Simulation summary

| formula | space group | case | functional | computed lowest direct bandgap [eV] | observed |
|---|---|---|---|---|---|
| 3C-AlN | - | +2.25% biaxial strain in the (111) plane | GLLB-SC | 5.796 | AlN (F-43m): smallest direct gap = 5.93 eV (film, spectroscopic ellipsometry) |
| Ga3Al3P2As4 | P3m1, No. 156 | +1.12% shear strain between [1-100] and [0001] | DFT-PBEsol | 0.993 | - |
| MgZn3O4 | P3m1, No. 156 | +2% biaxial strain in the (0001) plane, other dimensions held | DFT-PBEsol | 1.057 | MgZn3O4 (alloy, P63mc): band gap = 3.83 eV (film, optical absorption) |
| CsCdClI2 | Pmmm | +1% biaxial strain in the (010) plane | DFT-PBE | 1.797 | - |